Computed values

compound  symmetry  system  theory  remark  result  observed
demicheleite-(Br) (bismuth thiobromide)  -  -  AM05  -  calculated E$_{g}$ 1.89 eV  band gap 1.95 eV (experimental value quoted from Springer Materials)
monoclinic AuCrTe$_{2}$  Cm  -  MACE-MPA-0 (machine-learned potential)  not the ground state  cell volume per atom 26.5 Å3/atom  -
monoclinic C$_{2}$H$_{10}$N$_{2}$OTe$_{3}$W  P2$_{1}$/c  -  rSCAN  doubtful: it includes the strain energy of another functional's geometry  formation enthalpy -0.34 eV atom⁻¹  -
RhCo3Al4  P4/mmm  +2.25% uniaxial strain along [001]  DFT-PBEsol  doubtful: the k-mesh, or the interpolation on it, may be too coarse  average DOS within approximately ±0.2 eV of the Fermi level 0.525 states/eV per atom  -
monoclinic C$_{2}$H$_{7}$ClN$_{4}$O$_{5}$  P2$_{1}$/c  under an applied pressure of 2 GPa  revTPSS  -  calculated E$_{g}$ 5.14 eV  -
monoclinic S$_{2}$Sb  C2/m  starting from the C2 structure  rev-vdW-DF2  -  formation enthalpy -0.35 eV atom⁻¹  -
trigonal AlCuNiTi  P$\bar{3}$m1  -  vdW-DF2  -  average DOS within approximately ±0.2 eV of the Fermi level 0.553 states/eV per atom  -
rhombohedral Ga$_{2}$SSe$_{2}$  R3m  -  vdW-DF-cx  doubtful: the cells may differ in a second way, such as a distortion that only some of them made, so their differences needn't come from the stated change  m$_{e}$* 0.11 m₀  -
cubic ordered Cd$_{0.25}$Hg$_{0.75}$S  P$\bar{4}$3m  ε$_{biax}$ = +1.5% in the (110) plane  DFT (r2SCAN)  -  density 6.638 g cm⁻³; mean NN distance 2.568 Å; minimum distance from Hg to its nearest neighbors 2.578 Å; longest Hg–neighbour distance in the first coordination sphere 2.589 Å; lattice strain perpendicular to the (110) planes -1.587 %  -
hexagonal Ga$_{2}$Hf$_{6}$Pd  P$\bar{6}$2m  -  mBEEF  -  cell volume per atom 19.2 Å3/atom  -
tetragonal S$_{4}$Sr$_{3}$Zn  P4/mmm  -  DFT-PBEsol  -  incompressibility 55 GPa  -
orthorhombic ordered Al$_{2}$Zr$_{0.5}$Hf$_{0.5}$O$_{5}$  Amm2  -  hybrid DFT (HSE06)  -  calculated smallest direct gap 6.762 eV  -
orthorhombic BaFe$_{2}$Ga$_{5}$  Immm  -  DFT (r2SCAN)  -  net spin moment 0.56 μB per atom  -
Mg2LuTaO6  R3  -  DFT-PBEsol  -  incompressibility 156 GPa  -
monoclinic ordered Cd$_{0.8}$Hg$_{0.2}$S$_{0.8}$Te$_{0.2}$  Cm  ε$_{biax}$ = +0.8% in the (001) plane  SevenNet-0+D3(BJ) (machine-learned potential)  -  energy difference ΔE with respect to the unstrained lattice 0.497 meV atom⁻¹; average in-plane stress (σ$_{xx}$ + σ$_{yy}$)/2 (tensile > 0) 0.367 GPa  -
monoclinic Mo$_{3}$Se$_{5}$Te$_{3}$Ti  Cm  -  r2SCAN+D3(BJ)  -  formation enthalpy -0.62 eV atom⁻¹  -
tetragonal Al$_{2}$CuMo  P4/mmm  ε$_{biax}$ = +1.2% in the (100) plane  DFT (r2SCAN)  -  cell length c 3.548 Å; density 6.325 g cm⁻³; mean NN distance 2.643 Å; minimum distance from Mo to its nearest neighbors 2.643 Å; longest Mo–neighbour distance in the first coordination sphere 2.811 Å; lattice strain perpendicular to the (100) planes -1.611 %  -
orthorhombic GeHf$_{2}$O$_{8}$Zr  Cmmm  -  r2SCAN+rVV10  -  harmonic mean of the directional hole effective masses 2.010 m₀  -
L10 PtFe  P4/mmm  +1.6% biaxial strain in the (001) plane, other dimensions held  MEAM (force field)  not the ground state  energy difference ΔE with respect to the unstrained lattice 10.58 meV atom⁻¹; average in-plane stress (σ$_{xx}$ + σ$_{yy}$)/2 (tensile > 0) 7.593 GPa  -
LiVPO5  C2/m  -  DFT (LDA)  -  highest spin moment of any atom 0.939 Bohr magnetons  -
Ta3HfO8  I-42m  on the lattice of Ta3TiO8  DFT (r2SCAN)  -  mean NN distance 2.169 Å; average distance from the Hf site to its 8 nearest neighbors 2.201 Å  -
Ba2UMnS6  Fm-3m  -  SevenNet-l3i5 (machine-learned potential)  -  formation enthalpy -1.49 eV atom⁻¹  -
Cd2TaN3  C2/m  +2.4% uniaxial strain along [100]  DFT-PBEsol  doubtful  harmonic mean of the directional hole effective masses 0.613 m₀  -
LiYbS2  R-3m  -  hybrid DFT (HSE06)  4f levels left out  calculated E$_{g}$ 2.96 eV  -
orthorhombic O$_{6}$Si$_{2}$Sn  C222  P2 ordered phase, 33% dissimilar pairs  SCAN  doubtful: it includes the strain energy of another functional's geometry  energy measured from that of the C222 ordering with an unlike-pair fraction of 67% 20.11 meV atom⁻¹  -
C2Cl16Si6  P-1  at 3 GPa  GAM  -  m$_{e}$* 1.08 m₀  -
RaAs2O6  P-31m  -  DFT-PBEsol  -  formation enthalpy -1.84 eV atom⁻¹  -
InTa3Bi5  P6/mmm  -  hybrid DFT (HSE06)  -  calculated E$_{g}$ 0.00 eV  -
monoclinic AsBiP$_{4}$Y$_{6}$  C2/m  uniaxial [001] strain of +1.6%, laterally clamped  mBEEF  -  average DOS within approximately ±0.4 eV of the Fermi level 0.092 states/eV per atom  -
trigonal thallous telluride (Tl$_{2}$Te)  P$\bar{3}$m1  ε$_{biax}$ = +3% in the (0001) plane  DFT-PBEsol  doubtful: it relaxed to a cell whose proportions differ from the given one's by over 8%  energy difference ΔE with respect to the unstrained lattice 6.049 meV atom⁻¹; average in-plane stress (σ$_{xx}$ + σ$_{yy}$)/2 (tensile > 0) 0.969 GPa  -
rhombohedral ordered HgS$_{0.5}$Te$_{0.5}$  R3m  -  PET-OMAD-S (machine-learned potential)  -  cell volume per atom 29.9 Å3/atom  -
skutterudite CeRu4Sb12  -  -  DFT-PBEsol  -  density 8.420 g cm⁻³; mean NN distance 2.647 Å; a 9.248 Å; average distance from the Ce site to its 12 nearest neighbors 3.456 Å  a = 9.272 Å